Calculated properties

rhombohedral Zr3CsF13 (space group R-3m) | HSE06 | calculated band gap 7.97 eV
Rb2SrMn4P4 (space group R-3m) | HSE06 | calculated band gap 0.00 eV
trigonal AlSi4C4N (space group P3m1) | HSE06 | calculated band gap 2.43 eV
cubic GaAgS2 (space group Fd-3m) | HSE06 | calculated band gap 0.57 eV; vs expt.: GaAgS2 (I-42d): band gap 2.73 eV (direct)
trigonal Ru3H (space group P-3m1) | r2SCAN | calculated band gap 0.00 eV
orthorhombic WCrN2 (space group Cmcm) | HSE06 | calculated band gap 0.34 eV
monoclinic CuSiO (space group C2) | r2SCAN | calculated band gap 0.00 eV
monoclinic LiSi2N3 (space group Cc) | HSE06 | calculated band gap 5.94 eV; vs expt.: LiSi2N3 (Cmc21): optical gap 6.4 eV (the energy of exciton creation, at an unstated temperature, by diffuse reflectance)
tetragonal CdNa2OF2 (space group I4/mmm) | GW (G0W0 from HSE06) | calculated band gap 2.78 eV
Mn3Te2Cl4 (space group P21/c) | HSE06 | calculated band gap 1.15 eV
orthorhombic Y2BC2H (space group Pnma) | r2SCAN | calculated band gap 0.38 eV
triclinic SnGaCa2N3 (space group P-1) | r2SCAN | calculated band gap 1.34 eV
monoclinic InZn2AsN4 (space group Pc) | HSE06 | calculated band gap 2.30 eV
orthorhombic Ti4CuLa2O12 (space group Cmmm) | HSE06 | calculated band gap 2.12 eV
monoclinic RuPdO2 (space group C2/m), NM calculation | r2SCAN | calculated band gap 0.00 eV
tetragonal Mn3CuLiSe4 (space group P-42m) | r2SCAN | calculated band gap 1.71 eV
orthorhombic PtMn2 (space group Immm) | r2SCAN | calculated band gap 0.00 eV
trigonal Hf2N2S (space group P-3m1) | HSE06 | calculated band gap 1.76 eV
tetragonal LiBe4H21B4 (space group P-4) | HSE06 | calculated band gap 6.33 eV
monoclinic Zr2Sr2N2S3 (space group C2/m) | HSE06 | calculated band gap 2.79 eV
monoclinic HfGa2O3 (space group C2/m) | r2SCAN | calculated band gap 1.02 eV
orthorhombic AlCu2Co2Y (space group Cmmm) | PBEsol | calculated band gap 0.00 eV
monoclinic AlVO4B (space group P2_1/c) | r2SCAN+U | calculated band gap 2.53 eV
triclinic Fe12CsSi16O48 (space group P1) | r2SCAN+U+rVV10 | calculated band gap 0.36 eV
trigonal K2FrAs (space group P-3m1) | HSE06 | calculated band gap 0.45 eV
triclinic ZrCu3O4 (space group P-1) | r2SCAN | calculated band gap 0.45 eV
tetragonal Co8Tl3KS8 (space group P4/mmm) | r2SCAN | calculated band gap 0.00 eV
monoclinic Li4SeO5 (space group C2/c) | HSE06 | calculated band gap 4.81 eV
triclinic Re3Se4F (space group P-1) | HSE06 | calculated band gap 1.84 eV
tetragonal Ga3Cd2P3Se2 (space group P-42m) | r2SCAN+rVV10 | calculated band gap 0.46 eV
triclinic TiAlS3 (space group P-1) | r2SCAN+rVV10 | calculated band gap 0.00 eV
monoclinic MoAu4O4 (space group P2_1/c) | r2SCAN | calculated band gap 0.00 eV